DFT (PBEsol) predicts that Ca2AsCl [P3m1] (+3% biaxial strain in the (0001) plane) has an energy relative to the unstrained cell of 10.06 meV/atom and a mean in-plane stress, positive in tension of 1.852 GPa. DFT (PBEsol) predicts that Cd3SeTe2 [No. 44] has a formation energy of -0.43 eV per atom. DFT (PBEsol) gives NbW3GeSi7 [No. 44] a density of states within about 0.4 eV of the Fermi level of 0.240 states/eV per atom. DFT (PBE) predicts that Al5Ga2P2As5 [No. 160] (uniaxially strained by -3% along [1-100]) has a volume of 22.4 Å³ per atom. WC gives V2Si3C3Sn2 [No. 156] a net magnetic moment of 0.47 μB per atom. PET-OMat-S (machine-learned potential) predicts that GeZrCSn [P3m1] has a formation energy of 0.36 eV per atom. DFT (PBEsol) predicts that NiCoO2 [R-3m] (+2.25% biaxial strain in the (0001) plane) has a volume of 9.6 Å³ per atom. When Ge2Bi2Te5 (P-3m1) is measured, the formation enthalpy is -210 kJ/mol (powder, 298 K, EMF of concentration cells). r2SCAN+rVV10 predicts that Ge2Bi2Te5 [No. 160] (remark: doubtful: it includes the strain energy of another functional's geometry) has a formation energy of -0.14 eV per atom. DFT (LDA) predicts that PtNiGe3 [P3m1] (remark: doubtful: it includes the strain energy of another functional's geometry) has a formation energy of -0.18 eV per atom. HSE03 gives TiLi4O4 [No. 63] (uniaxially strained by +0.5% along [001]) a calculated smallest direct gap of 6.132 eV. DFT (PBEsol) gives ZrNbN2 [P4/mmm] a density of states within about 0.2 eV of the Fermi level of 0.443 states/eV per atom and a mean Fermi velocity of 8.254 10⁵ m/s. DFT (PBE) gives SmNaS2 [No. 123] (under biaxial strain of -2.4% in the (001) plane) a volume of 22.4 Å³ per atom.